DFT results

crystal; space group; system; measured; functional; remark; result
211 MAX phase V2AlC (10-10) surface; -; 12.6 Å film; -; DFT (PBE); -; work function Φ 3.86 eV
rhombohedral Ti2Pt2GeSi (11-20) surface; No. 160; 10.4 Å film; -; optB86b-vdW; -; valence band maximum below the vacuum level 4.44 eV
rhombohedral CdZnSn2O6; No. 146; neutral Sn antisite on the Zn site, 40-atom cell; -; DFT (PBEsol); -; "average outward displacement of the defect's nearest neighbors 0.029 angstrom; max. displacement of host atoms 0.164 angstrom"
InGa2N3; Cmc21; (100) surface, 10.0 Å film; -; DFT (PBE); -; valence band maximum below the vacuum level 6.06 eV
rock-salt LiCl; No. 225; -; volume 17.00 Å³/atom (diffraction); DFT (PBEsol); -; atomic volume 16.3 Å³/atom
3R-GaSe; -; nanosheet, 3 layers; GaSe (R3m): band gap 3.5 eV (film, doped, 1 layer, 77 K, Scanning tunnelling spectroscopy); PBE0@PBE; -; theoretical energy band gap 2.56 eV
monoclinic BiBr3; No. 12; -; volume 36.37 Å³/atom (diffraction); rev-vdW-DF2; -; atomic volume 35.6 Å³/atom
rhombohedral InVO3; No. 148; -; -; DFT (PBEsol); -; ε(0) 5.8
CuAu-ordered CuGaSe2; -; -; -; DFT-LDA; doubtful; "shear modulus (VRH average) 31.66 GPa; Young's modulus E in the Hill approximation 83.46 GPa; single-crystal elastic constant C11 124.1 GPa; single-crystal elastic constant C12 40.63 GPa; single-crystal elastic constant C13 63.51 GPa; single-crystal elastic constant C33 105.0 GPa"
W2MoS5Se; Cm; -; -; DFT-LDA; doubtful: it includes the strain energy of another functional's geometry; enthalpy of formation -0.99 eV atom⁻¹
PtNi3; -; thin (111)-oriented layer, about 8 Å thick, with Fe for the outermost Pt; -; DFT (PBEsol); -; total magnetic moment per atom 0.94 Bohr magnetons per atom
TaSiC2; P63mc; (10-10) surface, 13.9 Å film; -; DFT (PBEsol); -; "average distance from each atom to its closest neighbor 1.925 angstrom; separation of the film's two opposite outermost atomic planes 12.85 angstrom; shortest interatomic distance d_min 1.836 angstrom"
cubic ZnTe; No. 216; -; a = 6.102 Å (300 K), density 5.641 g/cm³ (sphalerite type, 298 K, X-ray diffraction); DFT (PBE); -; "unit-cell parameter a 6.180 angstrom; calculated density 5.430 g/cc; average distance from each atom to its closest neighbor 2.676 angstrom; shortest interatomic distance d_min 2.676 angstrom"
orthorhombic Ti2NbC3; No. 71; -; -; r2SCAN meta-GGA; -; electronic DOS in a window of about ±0.4 eV centered on the Fermi energy 0.251 states/eV per atom
rhombohedral ScAgS2 (11-20) surface; No. 160; 7.4 Å film; -; DFT (PBEsol); -; theoretical E_g^dir 1.621 eV
ZrTaC2; R-3m; neutral Ta vacancy, 28-atom cell, from the pure elements; -; DFT (PBEsol); -; defect formation energy 6.89 eV
cubic Sn3Ge5; No. 215; -; -; DFT (PBEsol); -; electronic DOS in a window of about ±0.4 eV centered on the Fermi energy 0.067 states/eV per atom
HgIn2S4; Fd-3m; -; -; PBE+D3(BJ); -; direction-averaged hole mass m_h (harmonic mean) 0.807 m0
cubic Li2AgSn; No. 225; -; -; revPBE; -; theoretical energy band gap 0.00 eV
rhombohedral SnGe3Si4C8; No. 160; -; -; PET-MAD-S 1.6 (machine-learned potential); -; atomic volume 11.7 Å³/atom
pyrite-type GeO2 (001) surface; -; 4.8 Å film; -; r2SCAN meta-GGA; -; valence band maximum below the vacuum level 7.87 eV
B3P2N; Cmc21; -; -; DFT (PBE); -; average electron effective mass 0.37 m0
Hf3ZrN4; Pm-3m; neutral Zr-on-Hf antisite, 32-atom cell; -; DFT (PBE); -; electronic DOS in a window of about ±0.4 eV centered on the Fermi energy 0.306 states/eV per atom
orthorhombic Nb2AsP (100) surface; No. 44; 10.2 Å film; -; DFT (PBE); -; "average distance from each atom to its closest neighbor 2.505 angstrom; separation of the film's two opposite outermost atomic planes 8.758 angstrom; shortest interatomic distance d_min 2.380 angstrom"
triclinic NaLi7B4O10; No. 1; -; -; MACE-MPA-0 (machine-learned potential); -; enthalpy of formation -2.37 eV atom⁻¹
ScIn3N4; P4/mmm; neutral In-on-Sc antisite, under -3% of biaxial strain in the (001) plane, 32-atom cell, from the pure elements; -; DFT (PBEsol); -; defect formation energy 3.99 eV
NbWS4; Cm; sheet, 1 layer; -; DFT-LDA; -; work function Φ 6.09 eV
orthorhombic Sb2Se3; No. 62; nanosheet, 3 layers; Sb2Se3 (orthorhombic, Pbnm setting, Pnma): ionisation energy 5.13 eV ((100) face, XPS valence band edge and secondary electron cut-off); HSE06@PBE; -; valence band maximum below the vacuum level 5.26 eV
orthorhombic Ti4Si3Ge; No. 69; -; -; rev-vdW-DF2; -; electronic DOS in a window of about ±0.4 eV centered on the Fermi energy 0.629 states/eV per atom
orthorhombic Sr2PdO3 (001) surface; No. 71; 19.1 Å film; -; rev-vdW-DF2; -; valence band maximum below the vacuum level 3.06 eV
Si3C; P-4m2; As substituting for Si (next to 4 Si), under +1.2% of biaxial strain in the (001) plane, 1 in 24; -; AM05; -; electronic DOS in a window of about ±0.4 eV centered on the Fermi energy 0.109 states/eV per atom
zincospiroffite (Zn2Te3O8); -; (001) face, 17.3 Å film; -; DFT (PBEsol); -; theoretical E_g^dir 3.267 eV